Calculated properties

Formula & Symmetry & Case & Method & Remark & Result & experimental value \\
\hline
CsLaSb2O7 & P4/mmm & - & DFT-r2SCAN & - & volume 15.8 Å3/atom & - \\
trigonal Ga$_4$TeSe$_2$S & P3m1, no. 156 & -4.5% biaxial strain in the (0001) plane & DFT-HSE06 & - & calculated direct band gap 1.280 eV & - \\
LaLuO3 & P3m1 & +1.2% biaxial strain in the (0001) plane & DFT-PBE & without LO-TO splitting & highest phonon wavenumber at q = 0 (without LO–TO splitting) 514 cm-1 & - \\
tetragonal CdInGaSe$_4$ & I$\bar{4}$, no. 82 & -4.5% biaxial strain in the (110) plane & DFT-PBEsol & - & hole conductivity effective mass (directional harmonic mean) 0.184 m₀; total energy per atom referenced to zero strain 27.80 meV per atom; ⟨σ$_∥$⟩ (tension positive) -3.824 GPa & - \\
rhombohedral ScInN$_2$ & R$\bar{3}$m, no. 166 & +2.4% biaxial strain in the (0001) plane & DFT-PBE & - & volume 12.8 Å3/atom & - \\
1T-NbSe$_2$ & - & -1.5% biaxial strain in the (0001) plane & PBE+D3(BJ) & - & cell length a 3.373 Å; c lattice constant 6.151 Å; crystal density 6.874 g/cc; average nearest-neighbor distance 2.588 Å; shortest Se–neighbor distance in the first coordination shell 2.588 Å; longest center-to-vertex distance in the Se coordination polyhedron 2.588 Å & unstrained NbSe2 (1T, P-3m1): a = 3.53, c = 6.29 Å; unstrained NbSe2 (2H, P63/mmc): density = 6.3 g/cm³ \\
HfTa & R-3m & - & DFT-PBEsol & - & electronic density of states near the Fermi level (within about 0.2 eV) 1.373 states/eV per atom; mean magnitude of the group velocity on the Fermi surface 5.011 10⁵ m/s & - \\
MoSTe & - & freestanding sheet & DFT-PBEsol & doubtful & electron affinity χ 3.37 eV & - \\
orthorhombic GeSiO$_4$ & Cmmm, no. 65 & - & MS2 & - & calculated band-gap energy 3.62 eV & - \\
monoclinic PtNi$_7$Si$_8$ & Cm, no. 8 & - & DFT-PBE & - & electronic density of states near the Fermi level (within about 0.4 eV) 0.298 states/eV per atom & - \\
monoclinic Ti$_2$IrPdSi$_4$ & Pm, no. 6 & - & PET-OMat-S (machine-learned potential) & - & lowest optical-branch frequency at the BZ center (negative for an imaginary mode) 71.72 cm-1 & - \\
orthorhombic Fe$_4$Co & Fmmm, no. 69 & +2.25% shear strain between [100] and [010] & MEAM (force field) & - & total energy per atom referenced to zero strain 2.336 meV per atom; shear component of the stress tensor 2.868 GPa & - \\
hcp Hf & - & - & DFT-PBE & - & volume 22.6 Å3/atom & volume = 22.38 Å³/atom (diffraction) \\
ZrS$_2$ & - & freestanding sheet & DFT-HSE06 & - & calculated direct band gap 2.605 eV & - \\
trigonal Sn$_2$SSe$_3$ & P$\bar{3}$m1, no. 164 & P-3m1 order with 25% unlike pairs & PBE+D3(BJ) & - & crystal density 5.678 g/cc; average nearest-neighbor distance 2.683 Å; cell length a 3.793 Å; c lattice constant 23.78 Å & - \\
orthorhombic Ga$_2$AlP$_3$ & Imm2, no. 44 & on the lattice of Ga2AlAs3 & DFT-PBE & - & incompressibility 42 GPa & - \\